Simulation summary

1. Mo2SeTe3 in P3m1: PBE0 calculated band gap 1.7 eV
2. anhydrite II (calcium sulfate), -0.5% biaxial strain in the (100) plane: HSE06@PBE calculated band gap 8.2 eV
3. cubic cesium peroxide in F-43m, cubic, at 1 GPa: AM05 calculated band gap 0.0 eV
4. rutile hafnia, +3.6% biaxial strain in the (001) plane: GW (G0W0@PBE) calculated band gap 5.3 eV; vs experiment: unstrained HfO2 (monoclinic, P21/c): band gap 6.0 eV (approximate)
5. GeSiO4 in C2, +1.2% uniaxial strain along [100]: optB88-vdW calculated band gap 4.0 eV
6. hexagonal MoSSe in P6<sub>3</sub>mc, hexagonal: HSE06@PBE calculated band gap 1.1 eV; vs experiment: MoSSe (P3m1): optical gap 1.78 eV (film, 1 layer, 0 K, photoluminescence of the neutral exciton)
7. SnGe3Se4 in Pm: HSE06 calculated band gap 1.1 eV
8. monoclinic GaB<sub>4</sub>As<sub>5</sub> in Cm, monoclinic: BLYP calculated band gap 0.7 eV
9. monoclinic Na<sub>3</sub>HF<sub>2</sub> in C2/m, monoclinic, +0.8% uniaxial strain along [100]: HSE06@PBE calculated band gap 5.3 eV
10. rhombohedral ordered GaTe<sub>0.5</sub>S<sub>0.5</sub> in R-3m, rhombohedral, +1% biaxial strain in the (10-10) plane, other dimensions held: PBEsol calculated band gap 0.0 eV
11. monoclinic Sn<sub>2</sub>CdO<sub>3</sub> in C2/m, monoclinic: HSEsol calculated band gap 1.8 eV
12. SiSn in R3m, -1.5% biaxial strain in the (0001) plane: PBE calculated band gap 0.0 eV